First-principles data

According to r²SCAN+rVV10, W2MoS (space group P4/nmm) has a mean atomic volume of 16.2 Å^3/atom. According to r²SCAN+U, Tl2FeO5 (space group C2/c) has a mean atomic volume of 12.5 Å^3/atom. According to r2SCAN meta-GGA, Li3Ga3SnGe2 (space group P63mc) has a mean atomic volume of 18.3 Å^3/atom. According to r²SCAN+U, Li2Mn2(SO4)3 (space group Fmm2) has a computed band gap of 4.78 eV. In experiments on SrPbF6 (P42/mmc), the volume is 15.20 Å³/atom (diffraction). At the r²SCAN+rVV10 level, SrPbF6 (space group R-3) shows a mean atomic volume of 16.8 Å^3/atom. According to DFT (PBE), Cs2Cu2TiTe4 (space group P42/mcm) has a formation energy per atom of -0.73 eV/atom. At the r2SCAN meta-GGA level, CaCuHgF7 (space group R-3) shows a site magnetic moment (max.) of 1.20 μB, a magnetisation μ_0M of 0.00 T and an energy of the lowest non-ferromagnetic order relative to the ferromagnetic state of -2 meV per magnetic atom. According to r²SCAN+rVV10, Pb9C36ClF17 (space group P1) has a mean atomic volume of 13.1 Å^3/atom. In experiments on MnV2O6 (C2/m), the formation enthalpy is -477.9 kcal/mol (powder, 298.15 K, from the elements, solution calorimetry). At the r²SCAN+U level, brannerite-type MnV2O6 (space group C2/m) shows a formation energy per atom of -2.33 eV/atom. According to r²SCAN+U, monoclinic FeNbO4 (space group P2/c) has a bulk modulus of 202 GPa. According to r2SCAN meta-GGA, WFeP2 (space group P21/m) has a density ρ of 9.23 g/cm³, a formation energy ΔE_cp relative to the most competing phases of 54 meV/atom, an E_coh of 5.24 eV/atom and a DOS at the Fermi level of 0.45 per eV per atom. At the r²SCAN+rVV10 level, NaNi2GeO6 (space group C2/m) shows a formation energy per atom of -1.45 eV/atom.